First-principles data

We ran DFT-LDA on orthorhombic Li$_{2}$PdO$_{2}$ [Immm, No. 71] and found that its calculated bandgap is 1.07 eV. When rhombohedral ordered Si$_{0.5}$Ge$_{0.5}$ [R3m, No. 160] ((0001) plane strained biaxially by +0.8%) is calculated with GGA-PBE (remark: without LO-TO splitting), the maximum zone-center phonon frequency (no LO-TO splitting) is 443 cm-1. Measurements on Si0.5Ge0.5 (diamond-type random alloy, Fd-3m) find a highest zone-centre phonon of 490 cm⁻¹ (film, 300 K, Raman scattering). When fluorite-type SrCl2 [Fm-3m] is calculated with r²SCAN (remark: doubtful: two programs disagree under PBEsol), the cell volume per atom is 28.5 A^3/atom. Measurements on SrCl2 (Fm-3m) find a volume of 28.30 Å³/atom (diffraction). When trigonal ordered SnS$_{0.5}$Se$_{1.5}$ [P-3m1, No. 164] (ordering with P-3m1 symmetry, 12% of pairs unlike) is calculated with PBEsol+D3(BJ) (remark: doubtful: it relaxed to a cell whose proportions differ from the given one's by over 8%), the enthalpy of formation is -0.47 eV atom⁻¹. We ran GW (G₀W₀@PBE) on trigonal ordered Mg$_{0.5}$Zn$_{0.5}$O [P3m1, No. 156] ((0001) plane strained biaxially by +1.5%) and found that its calculated E$_{g}$^dir is 3.523 eV. Experiment gives Mg0.5Zn0.5O (alloy, P63mc) a band gap of 4.5 eV (film). We ran GGA-PBE on tetragonal PbMgCdSn$_{2}$S$_{5}$ [I4mm, No. 107] and found that its density of states at the Fermi energy is 0.012 states/eV per atom. We ran GGA-PBE on tetragonal YFe$_{8}$CoGe$_{2}$ [I4$_{1}$/amd, No. 141] and found that its largest single-site spin moment (m$_{max}$) is 2.190 μB. When cubic Mg$_{4}$GeBr$_{4}$ [P-43m, No. 215] is calculated with DFT-LDA, the hole effective mass m$_{h}$* harmonically averaged over directions is 0.276 m_0. When trigonal Al$_{3}$P$_{2}$Sb [P3m1, No. 156] is calculated with GW (G₀W₀@LDA), the calculated E$_{g}$^dir is 1.117 eV. We ran GGA-PBEsol on orthorhombic CoAl$_{2}$ [Fddd, No. 70] and found that its calculated density is 4.592 g/cm3, its average nearest-neighbour interatomic distance is 2.414 angstrom, its unit-cell edge length a is 4.688 angstrom, its cell parameter along the b axis is 8.678 angstrom, its lattice parameter c is 16.05 angstrom and its average Al-site bond length (4 nearest neighbors) is 2.454 angstrom. We ran HSE06@PBE on trigonal HfSSe [P3m1, No. 156] (-4.5% uniaxial deformation along [0001], cell otherwise fixed) and found that its calculated E$_{g}$^dir is 2.310 eV. When tetragonal ordered Ge$_{0.5}$Si$_{0.5}$O$_{2}$ [I4$_{1}$md, No. 109] is calculated with PBEsol+U, the calculated bandgap is 2.66 eV.